Simulation summary

Measurements on unstrained BaZrO3 (Pm-3m) find a band gap of 4.97 eV (powder, 295 K, diffuse reflectance).
Q: What does DFT (r2SCAN) give for cubic BaZrO3 (Pm-3m) (-1% biaxial strain in the (110) plane)?
A: The computed E_gap is 3.8 eV.

Task: estimate the hybrid DFT (HSE06) result for a freestanding sheet of HfSnSeS3 (uniaxial strain of -0.8% in the sheet plane, transverse to the shortest primitive vector).
Answer: computed E_gap 1.0 eV

When Mg0.4Zn0.6O (alloy, wurtzite, P63mc) is measured, the optical gap is 4.35 eV (film, 298 K, approximate, excitonic absorption edge, barrier layers, optical transmittance).
Q: What does DFT-PBEsol give for ordered Mg0.4Zn0.6O (I-4m2) (uniaxial strain ε = +0.75% along [001])?
A: The computed E_gap is 1.3 eV.

Q: What does HSE03 give for a freestanding sheet of HfVSe2Te2?
A: The computed E_gap is 0.0 eV.